Computed values

crystal & space group & method & result & expt. \\
\hline
PS & P2$_{1}$/c & r2SCAN+rVV10 & average volume per atom 24.0 Å³/atom & PS (C2/c): volume 23.57 Å³/atom (diffraction) \\
Ag$_{2}$IF·H$_{2}$O & P2$_{1}$ & r2SCAN+rVV10 shifted to the HSE06 gap & refractive index n for 589 nm light polarised normal to (001) 2.01; n$_{a}$(589 nm) 2.34; refractive index along the b axis at 589 nm 2.39 & - \\
KRaP & Pnma & r2SCAN+rVV10 & average Bader volume per K atom 24.8 Å³; average Bader volume per Ra atom 39.6 Å³; average Bader volume per P atom 53.2 Å³ & - \\
SeS$_{2}$ & C2 & HSE06 hybrid DFT & theoretical minimum direct band gap 2.70 eV; bandgap calculated with spin–orbit coupling (SOC) 2.28 eV & - \\
LaPtGeSi$_{2}$ & I4mm & r2SCAN meta-GGA & 4s-projected electron count per Ge site in the occupied bands 1.3; band center ε_4s − E$_{F}$ of occupied Ge states -9.16 eV; 4p-projected electron count per Ge site in the occupied bands 2.8; band center ε_4p − E$_{F}$ of occupied Ge states -3.91 eV; 3p-projected electron count per Si site in the occupied bands 2.6; band center ε_3p − E$_{F}$ of occupied Si states -4.20 eV & - \\
V$_{4}$Ru$_{5}$Zn & P4/mmm & r2SCAN with spin–orbit coupling & magnetocrystalline anisotropy coefficient 0.12 MJ/m³; MCA energy 0.025 meV per magnetic atom; spin magnetisation 0.12 T & - \\
C14H9BrN2 & P21 & r2SCAN+rVV10 shifted to the HSE06 gap & principal refractive index at 589 nm (axis inclined 32° to c) 2.01; refractive index n at 48° from [100] (λ = 589 nm) 2.13; refractive index along the b axis at 589 nm 2.18 & - \\
LaNiPdGa2 & P4/nmm & r2SCAN meta-GGA & interband contribution to ε$_{2}$ at 3 eV 9.0; interband contribution to ε$_{2}$ at 5 eV 5.9 & - \\
CrZnAl$_{2}$ & I4/mmm & r2SCAN meta-GGA & Drude plasma frequency 3.75 eV; rms Fermi velocity ⟨v_F²⟩^(1/2) 4.52 ×10⁵ m/s; ρλ 17.6 ×10⁻¹⁶ Ω m²; lowest free-carrier plasma energy 3.57 eV; largest intraband plasma frequency 3.84 eV; figure of merit ρλ along the optimal transport axis 17.2 ×10⁻¹⁶ Ω m² & - \\
Ca$_{6}$Mg$_{5}$Zn & Cmmm & r2SCAN meta-GGA & Re(ε) at 633 nm -5.9; imaginary part of the dielectric function at 633 nm 10 & - \\
C$_{13}$H$_{10}$BrN$_{3}$ & P2$_{1}$ & r2SCAN+rVV10 shifted to the HSE06 gap & refractive index n at 6° from [100] (λ = 589 nm) 1.66; refractive index along the b axis at 589 nm 2.12; principal refractive index at 589 nm (axis nearly normal to the ab plane) 2.14 & - \\
Li$_{2}$NpF$_{8}$ & I4/mmm & r2SCAN+U & E_above_hull 145 meV atom⁻¹; calculated density 5.00 g/cm^3 & - \\
NaPtPaS$_{3}$ & Cmcm & r2SCAN meta-GGA & hole mass along the a-axis 0.57 m0; m*$_{h}$,∥c 3.8 m0 & - \\
Gd$_{3}$AlC & Pm-3m & r2SCAN meta-GGA & 5d-projected electron count per Gd site in the occupied bands 1.9; band center ε_5d − E$_{F}$ of occupied Gd states -1.64 eV; 4f-projected electron count per Gd site in the occupied bands 7.0; band center ε_4f − E$_{F}$ of occupied Gd states -4.80 eV; 3p-projected electron count per Al site in the occupied bands 2.5; band center ε_3p − E$_{F}$ of occupied Al states -0.87 eV & - \\
Mn$_{2}$FeRh & I-4m2 & r2SCAN meta-GGA & Re(ε) at 633 nm 4.7; imaginary part of the dielectric function at 633 nm 25 & - \\
CsYFeS$_{3}$ & P2$_{1}$/m & r2SCAN+rVV10 & conduction-band effective mass 13.00 m0 & - \\